compound  symmetry  functional  remark  computed band gap [eV]  measured
monoclinic WS4  C2, No. 5  DFT-HSE06  -  1.87  -
antiperovskite Cr3PtN  -  DFT-PBE  -  0.00  -
orthorhombic TiTaH3  Pmm2, No. 25  DFT-PBEsol  -  0.00  -
monoclinic Sr2GaGeP  P21/m, No. 11  DFT-HSE06  -  0.39  -
rhombohedral Na4CaP2  R-3m, No. 166  DFT-HSE06  -  1.63  -
rhombohedral bismuth selenide  R-3m, No. 166  DFT-HSE06  -  0.88  band gap = 0.2 eV (trigonal layered, optical measurement)
K6HCl3  P3m1  r²SCAN+rVV10  -  0.00  -
hexagonal NaPbSb  P63mc, No. 186  DFT-HSE06  -  0.14  -
orthorhombic Sc2UO5F2  Cmmm, No. 65  DFT-HSE06  -  3.93  -
rhombohedral BaMg2(AsO4)2  R-3, No. 148  DFT-HSE06  -  5.76  -
monoclinic tantalum oxide dichloride  C2/m, No. 12  HSE06+D3  -  1.82  -
tetragonal RaBiO2Br  I41/amd, No. 141  DD-r²SCANH with spin-orbit coupling  -  4.77  -
BaMgGe2  Pnma  DFT-PBEsol  -  0.00  -
LiReN2  R3m  DFT-HSE06  -  0.83  -
SrCd2As2  P-3m1  DD-RSH-CAM with spin-orbit coupling  -  0.90  -
BaHoFe2O5  P4/mmm  DFT-r2SCAN  4f levels left out  0.58  -